compound	space group	system	functional	remark	result	lab value
HfSnS2Se2	-	2D sheet	DFT-PBE	-	work function Φ 5.96 eV	-
MnO	R-3m	-2% uniaxial strain along [11-20]	rigid-ion Morse (force field)	doubtful	E(ε) − E(0) 2.720 meV per atom; σ_uniaxial (tensile > 0) -4.021 GPa	-
InCrO3	R3c	-	DFT (LDA)	-	highest spin magnetic moment among all atomic sites 2.612 μB	InCrO3 (Pnma): ordered moment 2.5 μB (for Cr, 1.5 K, neutron powder diffraction)
Sr2HfRuO6	I4/m, #87	+2% (001) biaxial strain	DFT-PBEsol	-	volume per atom 13.1 Å^3/atom	-